crystal, symmetry, case, functional, result, lab value
orthorhombic WP2, -, "point defect Ag_W, doped with 12.5% silver", r2SCAN, lattice constant a 3.201 Å; lattice constant b 11.29 Å; lattice constant c 5.031 Å; mean distance from the doped site to its 7 nearest neighbours 2.624 Å; change in volume per atom 2.476 %, -
Sc5ZrAu4, "P4/mmm, tetragonal", -, r2SCAN, lattice constant a 3.337 Å; lattice constant c 18.20 Å, -
MgAg6Al, "P4/mmm, tetragonal", "point defect Hg_Al, substituted fraction x = 1/4", r2SCAN, lattice constant a 5.782 Å; lattice constant c 4.129 Å; mean distance from the doped site to its 12 nearest neighbours 2.949 Å; change in volume per atom 1.258 %, -
In7AlPAs7, "Pmm2, orthorhombic", -, PBEsol, lattice constant a 4.249 Å; lattice constant b 4.253 Å; lattice constant c 24.02 Å, -
Mg3Sc3CuGe2, "P31m, trigonal", "point defect Pb_Ge, substituted fraction x = 1/6", r2SCAN, lattice constant a 7.044 Å; lattice constant c 4.064 Å; mean distance from the doped site to its 9 nearest neighbours 2.943 Å; change in volume per atom 2.448 %, -
Cu2GeS3, "Cmc2_1, orthorhombic", "point defect Sn_Ge, substituted fraction x = 1/6", r2SCAN, lattice constant a 11.15 Å; lattice constant b 6.464 Å; lattice constant c 6.184 Å; mean distance from the doped site to its 4 nearest neighbours 2.432 Å; change in volume per atom 1.537 %, -
Ge15Si, "Cm, monoclinic", -, r2SCAN, lattice constant a 27.11 Å; lattice constant b 3.994 Å; lattice constant c 6.902 Å, -
Cs3SO4F, P-43m, "Cl substituting for F, 1 in 4", r2SCAN, lattice constant a 6.019 Å; mean distance from the doped site to its 6 nearest neighbours 3.198 Å; change in volume per atom 4.205 %, -
In2GaP2As, Cm, -, r2SCAN, lattice constant a 17.96 Å; lattice constant b 4.112 Å; lattice constant c 8.241 Å, -
LaNi6Ge4, P-6m2, -, r2SCAN, lattice constant a 6.789 Å; lattice constant c 3.854 Å, -
Sn3O4, "P2_1/c, monoclinic", "point defect Pb_Sn (3-fold site), substituted fraction x = 1/12", r2SCAN+rVV10, lattice constant a 8.206 Å; lattice constant b 4.871 Å; lattice constant c 5.753 Å; mean distance from the doped site to its 3 nearest neighbours 2.231 Å; change in volume per atom 1.338 %, -
Ta8Nb4Si4C15P, P3m1, -, r2SCAN, lattice constant a 6.606 Å; lattice constant c 11.44 Å, -
Ca2RhIr3Sn4, "C222, orthorhombic", -, r2SCAN, lattice constant a 6.259 Å; lattice constant b 6.269 Å; lattice constant c 10.93 Å, -
ScAuGa, P-62m, -, r2SCAN, lattice constant a 7.315 Å; lattice constant c 3.534 Å, -
HgZn3Se2Te2, P3m1, "In substituting for Zn (next to 4 Se), 1 in 12", r2SCAN, lattice constant a 4.286 Å; lattice constant c 14.04 Å; mean distance from the doped site to its 4 nearest neighbours 2.748 Å; change in volume per atom 2.530 %, -
TaPd, "P4/nmm, tetragonal", "point defect Al_Pd, substituted fraction x = 1/16", r2SCAN, lattice constant a 3.290 Å; lattice constant c 6.062 Å; mean distance from the doped site to its 14 nearest neighbours 2.927 Å; change in volume per atom 0.101 %, -
Sc4ZnS2, Cmcm, -, r2SCAN, lattice constant a 3.662 Å; lattice constant b 11.93 Å; lattice constant c 12.54 Å, -
CoCu2Al2, "I4/mmm, tetragonal", -, PBEsol, lattice constant a 2.700 Å; lattice constant c 17.55 Å; density 6.231 g/cm³; mean distance to the nearest neighbour 2.516 Å; mean distance from Cu to its 12 nearest neighbours 2.582 Å, -
SrTe2, "Pnma, orthorhombic", "point defect Se_Te (8-fold site), doped with 6.25% selenium", HSE06, lattice constant a 8.037 Å; lattice constant b 4.401 Å; lattice constant c 11.16 Å; mean distance from the doped site to its 8 nearest neighbours 3.310 Å; change in volume per atom -1.009 %, -
Rh2Cu5, P-1, "Pt substituting for Cu (next to 8 Cu and 4 Rh), 1 in 20", r2SCAN, lattice constant a 4.479 Å; lattice constant b 6.165 Å; lattice constant c 6.762 Å; mean distance from the doped site to its 12 nearest neighbours 2.629 Å; change in volume per atom 1.255 %, -
Al5P4Sb, "Cm, monoclinic", -, r2SCAN, lattice constant a 6.869 Å; lattice constant b 3.966 Å; lattice constant c 16.41 Å, -
Hf2Zr2Se5Te3, "P3m1, trigonal", -, r2SCAN+D3(BJ), lattice constant a 3.836 Å; lattice constant c 25.73 Å, -
Nb3CrAl2C2, P3m1, -, PBEsol, lattice constant a 3.039 Å; lattice constant c 13.48 Å; density 6.297 g/cm³; mean distance to the nearest neighbour 2.265 Å; shortest distance between two atoms 1.984 Å, -
GeSe2, "I-42d, tetragonal", -, r2SCAN, lattice constant a 5.959 Å; lattice constant c 9.530 Å, "a = 5.731, c = 9.691 Å (powder X-ray diffraction)"
Sc3Fe2Co7, "R-3m, rhombohedral", -, PBEsol, lattice constant a 4.789 Å; lattice constant c 23.21 Å, -
SrSn2As2, "R-3m, rhombohedral", -, r2SCAN, lattice constant a 4.242 Å; lattice constant c 26.97 Å, "a = 4.201, c = 26.715 Å (295 K, powder X-ray diffraction)"
Mn4N3, "I4/mmm, tetragonal", "point defect Cr_Mn (5-fold site), substituted fraction x = 1/20", r2SCAN, lattice constant a 4.164 Å; lattice constant c 8.138 Å; mean distance from the doped site to its 5 nearest neighbours 2.060 Å; change in volume per atom -0.173 %, -
MgSc2CSb, "P2/m, monoclinic", "point defect Cl_C, substituted fraction x = 1/6", r2SCAN, lattice constant a 4.388 Å; lattice constant b 4.626 Å; lattice constant c 4.624 Å; mean distance from the doped site to its 6 nearest neighbours 2.469 Å; change in volume per atom 3.781 %, -
NbS, "P-3m1, trigonal", "point defect Pd_Nb, substituted fraction x = 1/18", r2SCAN, lattice constant a 3.320 Å; lattice constant c 6.591 Å; mean distance from the doped site to its 6 nearest neighbours 2.572 Å; change in volume per atom 0.962 %, -
Sr2PbO4-type Cd2SnO4, -, -, r2SCAN, lattice constant a 5.588 Å; lattice constant b 9.934 Å; lattice constant c 3.200 Å, "a = 5.546, b = 9.888, c = 3.193 Å (diffraction, on the paper's own axes)"
rhombohedral LiNbO3, "R3c, rhombohedral", "point defect As_O, substituted fraction x = 1/24", r2SCAN, lattice constant a 5.220 Å; lattice constant c 14.03 Å; change in volume per atom 4.676 %, -
stannite-type Cu2ZnGeSe4, -, "point defect Pt_Zn, substituted fraction x = 1/4", r2SCAN, lattice constant a 5.592 Å; lattice constant c 11.15 Å; mean distance from the doped site to its 4 nearest neighbours 2.456 Å; change in volume per atom 0.098 %, -